Computed values

Crystal & Space group & System & Theory & Result & experiment \\
\hline
europium dihydride & Fm-3m & - & MACE-MPA-0 (machine-learned potential) & volume 14.8 Å³/atom & EuH2 (Pnma): volume = 14.20 Å³/atom (diffraction) \\
CdZnS$_2$ & P-4m2 & (110)-plane biaxial strain: -0.5% & GW (G0W0@PBE) & theoretical smallest direct gap 2.200 eV & - \\
SnPb$_3$Se$_4$ & Cmmm & (001)-plane biaxial strain: +0.75% & CHGNet 0.3.0 (machine-learned potential) & energy relative to the unstrained cell 0.244 meV/atom; mean in-plane stress, positive in tension 0.188 GPa & - \\
CrFeO$_3$ & R3c & (0001)-plane biaxial strain: +2% & LDA+U & magnetic moment 0.00 μB/atom & - \\